DFT results

According to r2SCAN meta-GGA, Hf$_5$Ge$_2$Si$_3$O$_{20}$ (I$\bar{4}$) has a volume of 11.1 Å³/atom.
According to HSE06 hybrid DFT, MgBe$_2$S$_3$ (Cc) has a calculated band gap of 4.11 eV.
At the r²SCAN+rVV10 level, Cs$_4$CaH$_4$S (I4/m) shows a net magnetic moment of 0.00 μB/atom.
At the r2SCAN meta-GGA level, GaVO$_4$ (P4$_2$/nmc) shows a bulk modulus of 180 GPa.
According to HSE06 hybrid DFT, Ce$_2$ZrO$_6$ (C2/c) has a calculated band gap of 3.59 eV.
According to r²SCAN+U, Cu$_3$WO$_6$ (Pa$\bar{3}$) has a bulk modulus of 134 GPa.
When In0.8Ga0.2As (alloy, zinc blende, F-43m) is measured, the band gap is 0.55 eV (film, 77 K, photoluminescence). According to HSE06 hybrid DFT, ordered In$_{0.8}$Ga$_{0.2}$As (I$\bar{4}$) has a calculated band gap of 0.57 eV.
At the r²SCAN+D4 level, TiMoTe$_4$ (C2/m) shows a mean surface energy of the equilibrium shape of 0.27 J/m², a share of the equilibrium shape on its main form of face of 56 %, a flatness of the equilibrium shape of 3, an elongation of the equilibrium shape of 1.09, a sphericity of the equilibrium shape of 0.73 and a formation energy of a 5 nm particle of -0.444 eV per atom.
According to r²SCAN+rVV10, a (11$\bar{1}$)-oriented Mg$_2$TlSn$_2$As$_5$ surface (P1) has a surface energy of 0.76 J/m2.
According to r²SCAN+rVV10, TlGaO$_2$ (I$\bar{4}$2d) has a net magnetic moment of 0.00 μB/atom.
In experiments on SiO2 (amorphous), the ionisation energy is 9.4 eV. According to r2SCAN meta-GGA, a (0001)-oriented SiO$_2$ surface (P6/mmm) has an ionization energy of 8.43 eV.
At the r²SCAN+rVV10 level, BaHfBi (I4/mmm) shows a volume of 36.4 Å³/atom.